{"compound": "tetragonal TiHfCa3O7", "space_group": "I4mm", "system": "under 4 GPa", "method": "PBEsol", "volume per atom [Å^3/atom]": 12.5}
{"compound": "orthorhombic Ag2CoSc3", "space_group": "Cmmm", "system": "(001) in-plane biaxial strain of +2.4%", "method": "HISS", "volume per atom [Å^3/atom]": 18.8}
{"compound": "monoclinic CuTa6C3S6", "space_group": "C2/m", "method": "MACE-MPA-0 (machine-learned potential)", "volume per atom [Å^3/atom]": 15.4}
{"compound": "rhombohedral HgCd6Te7", "space_group": "R3m", "method": "PBEsol", "volume per atom [Å^3/atom]": 34.4}
{"compound": "tetragonal RuTi7", "space_group": "I4/mmm", "method": "HSE06", "volume per atom [Å^3/atom]": 16.3}
{"compound": "AgMo6Se8 Chevrel phase", "method": "GFN1-xTB (tight binding)", "volume per atom [Å^3/atom]": 21.8}
{"compound": "orthorhombic Ir2RuWO8", "space_group": "Cmm2", "method": "PBEsol", "volume per atom [Å^3/atom]": 10.8}
{"compound": "L12 FeNi3", "method": "r2SCAN", "volume per atom [Å^3/atom]": 10.8, "lab value": "volume = 11.14 Å³/atom (diffraction)"}
{"compound": "MgInSnPb", "space_group": "P4mm", "method": "PBEsol", "volume per atom [Å^3/atom]": 25.9}
{"compound": "Au3VSSe3", "space_group": "R3m", "method": "PBEsol", "volume per atom [Å^3/atom]": 25.6}
{"compound": "tetragonal ordered In2.5Ga0.5Te4", "space_group": "I-4", "system": "ε_[001] = +1.5%, uniaxial", "method": "r2SCAN", "volume per atom [Å^3/atom]": 33.4}
{"compound": "Cr2Fe5Ni", "space_group": "I4/mmm", "method": "PBEsol", "remark": "doubtful", "volume per atom [Å^3/atom]": 10.6}